GGA-PBEsol predicts that cubic Zr6Pd7Al16 (#225) has a bulk modulus B0 of 139 GPa.

HSE06 hybrid DFT predicts that MgCdGe2P4 (I-4) has a calculated smallest direct band-gap energy Eg,dir of 2.18 eV.

r2SCAN meta-GGA gives cubic Y4Zn3In (#229) a theoretical density of 5.82 g/cm3, a signed distance to the hull of all other phases (positive above) of 31 meV/atom, an E_coh of 3.34 eV/atom and an electronic density of states at the Fermi level N(EF) of 0.90 per eV per atom.

r2SCAN meta-GGA gives the orthorhombic ScAlGe (100) surface (#63) an Ead (intact CH4, r2SCAN) of -0.22 eV.

r2SCAN meta-GGA predicts that orthorhombic RbNi5As3 (#63) has a heat of formation of -0.3 eV/atom.

HSE06+D3 gives tetragonal HgBeTe2 (#122) a V/N of 26 Å3/atom.

r2SCAN with independent particles and HSE06's gap, where absorption reaches 1 per μm gives ThTaN3 (Pnma) (gap: HSE06, wavelength: 589, thickness: 500) a threshold energy hν for an absorption coefficient of 1 per micron of 1.74 eV.

r2SCAN meta-GGA gives the (0001) surface of Lu3In (P63/mmc) an E_vac − EF of 3.7 eV.

HSE06 hybrid DFT gives orthorhombic Sr3In2P4 (#58) a calculated electronic band gap of 1.3 eV.

HSE06 hybrid DFT gives chalcopyrite MgSiP2 a hole Fermi surface complexity factor (HSE06) of 0.9, a hole mass mh along the lowest-mass direction with the HSE06 hybrid functional of 0.34 m₀, a HSE06 hole effective mass along the heaviest direction of 0.61 m₀, a minimum same-k energy spacing between the topmost valence band and the next near the valence band maximum in HSE06 of 0.25 eV, an assured p-type complexity factor at the HSE06 level of 0.9 and an assured m*_DOS,h (HSE06) of 0.46 m₀.

an estimate of Ce³⁺'s light (r2SCAN+U ΔSCF and a learned potential's force constants, scaled to measurement) gives orthorhombic BaGa2Se4 (#66) a predicted energy of the 5d–4f luminescence of Ce³⁺ of 2.86 eV.

r2SCAN meta-GGA predicts that orthorhombic Y4PtCu3 (#25) has a theoretical density of 7.08 g/cm3, a signed distance to the hull of all other phases (positive above) of 8 meV/atom, an E_coh of 4.76 eV/atom and an electronic density of states at the Fermi level N(EF) of 0.69 per eV per atom.

r2SCAN meta-GGA predicts that triclinic CuHf15O32 (#1) has a V/N of 11 Å3/atom.

r2SCAN meta-GGA gives orthorhombic Nd3Zn4Si4 (#71) a modulus of rigidity of 66 GPa and a tensile modulus of 159 GPa.

HSE06 hybrid DFT gives rhombohedral MgZrO3 (#155) a calculated electronic band gap of 5.9 eV.

GGA-PBEsol gives tetragonal ZrNbN (#129) a weighted surface energy γ̄ (Wulff shape) of 2.105 J m⁻², a largest {hkl} Wulff area fraction of 41 %, a degree of flatness of the equilibrium particle shape of 1.03, an elongation of the equilibrium crystal habit of 1, a sphericity of the equilibrium crystal shape of 0.88 and an energy of formation of a 5 nm nanocrystal of -0.990 eV/atom.

r2SCAN meta-GGA predicts that hexagonal Zr6PtSb2 (#189) has a V/N of 22 Å3/atom.

r2SCAN+rVV10 predicts that TlAlTe2 (I4/mcm) has a theoretical density of 6.52 g/cm3, a signed distance to the hull of all other phases (positive above) of -93 meV/atom and an E_coh of 3.33 eV/atom.

r2SCAN meta-GGA gives the triclinic Mg8Hg3BeSe12 (011) surface (#1) a surface energy of 0.5 J m⁻².

r2SCAN+D4 gives rhombohedral Ga2Se3 (#166) a modulus of rigidity of 22 GPa and a tensile modulus of 56 GPa. In the lab, Ga2Se3 (F-43m) shows a Young's modulus of 60.5 GPa (Berkovich nanoindentation).

r2SCAN meta-GGA gives tetragonal BaZnIn3 (#107) a heat of formation of -0.5 eV/atom.

r2SCAN+rVV10 predicts that the trigonal SbTe (0001) surface (#164) has a surface energy of 0.2 J m⁻².

r2SCAN meta-GGA predicts that cubic HfFe (#221) has a magnetization M of 0.0 μB/atom.

r2SCAN meta-GGA predicts that gamma-CuBr (F-43m) has a magnetization M of 0.0 μB/atom.

r2SCAN+rVV10 gives Ba3Co10O17 (R-3m) a theoretical density of 6.49 g/cm3, a signed distance to the hull of all other phases (positive above) of 21 meV/atom, an E_coh of 5.21 eV/atom and an electronic density of states at the Fermi level N(EF) of 0.45 per eV per atom.

r2SCAN meta-GGA gives tetragonal Hf5Au3 (#123) an elongation of the equilibrium crystal habit of 1, a degree of flatness of the equilibrium particle shape of 1.16, a weighted surface energy γ̄ (Wulff shape) of 1.753 J m⁻² and an energy of formation of a 5 nm nanocrystal of -0.164 eV/atom.

HSE06 hybrid DFT gives cubic AgIn15As16 (#217) a calculated electronic band gap of 0.0 eV.

r2SCANh predicts that triclinic Zn8Ti7MoN16 (#1) has a V/N of 12 Å3/atom.

HSE06 hybrid DFT gives triclinic Y15Ag16RhSe32 (#1) a V/N of 25 Å3/atom.

the study of a defect (r2SCAN+rVV10, against HSE06's band edges) gives Cr on Al's site in Al2SbAs (I-42d) a mid-gap defect formation energy in the most favourable chemical-potential limit of 1.53 eV.

the study of adsorption in HSE06+D4 (starting from r2SCAN's structures) predicts that the orthorhombic Mg2ZnO3 (110) surface (#36) (remark: at this coverage) has an adsorption energy ΔE_H calculated with HSE06+D4 of 0.781 eV.

GGA-PBEsol predicts that ScCoSi (P-62m) has a magnetization M of 0.0 μB/atom.